At the HSE06 level, a vanadium substitutional on Mo in TaNbMoCr [F-43m] (1 in 8) shows a density of states within about 0.4 eV of the Fermi level of 0.801 states/eV per atom. At the HSE06 level, Sr2SiS4 [Ama2] shows a calculated widest gap near the Fermi level of 4.433 eV and a calculated gap between filled and empty levels of 4.433 eV. Experimentally, Sr2SiS4 (P21/m) has an optical gap of 4.35 eV (roughly, the onset of absorption, at an unstated temperature, by diffuse reflectance, on a powder). According to PET-OMat-S (machine-learned potential), Sc2ZrN2 [R-3m] has a lowest optical phonon at the zone centre (negative if imaginary) of 145.3 cm⁻¹. At the PET-OMat-S (machine-learned potential) level, Co2Ni3Al2 [C2/m] shows a formation energy of -0.34 eV per atom. According to r²SCAN+SOC, a Ca substitutional on Sr (14-fold site) in Sr3Pd [Cmcm] (1 in 18) has a density of states within about 0.4 eV of the Fermi level of 0.695 states/eV per atom. At the vdW-DF3-opt1 level, a Co substitutional on Pt in fluorite-type platinum dialuminide (1 in 8) shows a density of states within about 0.4 eV of the Fermi level of 0.428 states/eV per atom. At the r²SCAN+rVV10 level, aluminium nitride [P-6m2] shows a highest zone-centre vibration of the computed cell of 906.1 cm⁻¹. At the PBEsol level, Cs2MnBr6 [Fm-3m] shows a lowest optical phonon at the zone centre (negative if imaginary) of 43.38 cm⁻¹. At the r²SCAN level, a 2D sheet of MgZnBi shows a lattice constant a of 4.743 Å and a height between the outermost atoms of 4.657 Å. At the r²SCAN level, RbCrSe2(11-20) [R3m] (3.8 Å film) shows a mean distance to the nearest neighbour of 2.694 Å, a distance between the film's outermost nuclei of 2.902 Å and a shortest distance between two atoms of 2.427 Å. At the PET-MAD-S 1.6 (machine-learned potential) level, a Zn substitutional on Al in FePdAl2 [P4/mmm] (1 in 16) shows a substitution energy of 1.23 eV. At the HSEsol level, Ti6TaMoCu4 [I4/mmm] shows a calculated band gap of 0.00 eV.